| formula | space group | theory | volume [A^3/atom] | experiment |
|---|---|---|---|---|
| Co6IrNi5 | Immm | r2SCAN | 11.0 | - |
| Cu2O | Cmcm | r²SCAN+rVV10 | 12.8 | Cu2O (Pn-3m): volume 12.97 Å³/atom (diffraction) |
| Sr3Co2O4Cl2 | I4/mmm | PBEsol | 15.3 | - |
| HgSb2 | I41/amd | PET-OMat-S (machine-learned potential) | 28.1 | - |
| Al2AsSb | R-3m | PET-OMat-S (machine-learned potential) | 21.2 | - |
| ZrTiPd2Cu2Al2 | P-4m2 | PBEsol | 14.8 | - |
| Li2Lu3NaRh3Sb3 | Imm2 | r2SCAN | 17.9 | - |
| Co6Ge6Ta | P6/mmm | PET-OMat-S (machine-learned potential) | 13.0 | - |
| CuFe4Hf5 | P4/mmm | PBEsol | 15.2 | - |
| CdCo2F6 | P-31m | HSE06 | 13.0 | - |
| CoNi4Pd | P4/mmm | PET-OMat-S (machine-learned potential) | 11.6 | - |
| Cu2HgSiSe2Te2 | Fmm2 | HSE06 | 25.5 | - |
| Al2BIr6 | Fm-3m | r²SCAN+rVV10 | 13.4 | - |
| AlAsInSb | P3m1 | PBEsol | 28.6 | - |
| Mn2Co2SiGe | P-6m2 | PBEsol | 11.4 | - |
| Hg3O14V4Zn | C2 | PBEsol | 14.0 | - |
| OSrY | C2/m | r²SCAN+D3(BJ)-ATM | 32.6 | - |
| ordered W0.5Mo0.5 | P4/nmm | r²SCAN+SOC | 15.8 | - |
| Ni9TiYZr | R3m | HISS | 12.9 | - |
| Co2PdSn4 | P-1 | r2SCAN | 18.5 | - |
| WMoPt4 | P4/mmm | PBEsol | 15.0 | - |
| BiNa2Rb | Pmmn | PBEsol | 37.6 | - |
| calcium pyroniobate (Ca2Nb2O7) | C2/m | r²SCAN+rVV10 | 15.8 | Ca2Nb2O7 (Pna21): volume 12.73 Å³/atom (293 K, diffraction) |
| C4HfW2Zr | C2/m | PBEsol | 11.2 | - |